{"compound": "Li3PO4", "space_group": "P63mc", "method": "r²SCAN", "atomic volume [Å³/atom]": 9.6, "experiment": "Li3PO4 (Pnma): volume 9.93 Å³/atom (diffraction)"}